DFT results

PtTa7 in I4/mmm, under uniaxial strain of -1.5% in the [100] direction by HSE06 hybrid DFT (remark: without LO-TO splitting) → maximum zone-center phonon frequency (no LO-TO splitting) 197 1/cm
Mo2SrBaO8 in Pm, biaxially strained by +0.8% in the (100) plane by HSE06 hybrid DFT (remark: without LO-TO splitting) → maximum zone-center phonon frequency (no LO-TO splitting) 955 1/cm [observed: unstrained Mo2SrBaO8 (alloy, I41/a): highest zone-centre phonon = 892 cm⁻¹ (FT-Raman)]
AuRuMo in I4mm by r2SCAN meta-GGA (remark: without LO-TO splitting) → maximum zone-center phonon frequency (no LO-TO splitting) 220 1/cm
ordered Cs0.4Li0.6At in C2/m, biaxially strained by +3.6% in the (100) plane by HSE06 hybrid DFT (remark: without LO-TO splitting) → maximum zone-center phonon frequency (no LO-TO splitting) 272 1/cm
ordered Sn0.5Si0.5O2 in I4_1/a by r2SCAN meta-GGA (remark: without LO-TO splitting) → maximum zone-center phonon frequency (no LO-TO splitting) 910 1/cm
B6Sb5P in P31m, +4.5% shear strain between [11-20] and [0001] by DFT (PBEsol) (remark: without LO-TO splitting) → maximum zone-center phonon frequency (no LO-TO splitting) 701 1/cm
Al5Ge in Cmmm by PET-MAD-S 1.6 (machine-learned potential) (remark: without LO-TO splitting) → maximum zone-center phonon frequency (no LO-TO splitting) 305 1/cm
Y2ScRh3Ni3In3 in Imm2, +1% biaxial strain in the (010) plane by r2SCAN meta-GGA (remark: without LO-TO splitting) → maximum zone-center phonon frequency (no LO-TO splitting) 230 1/cm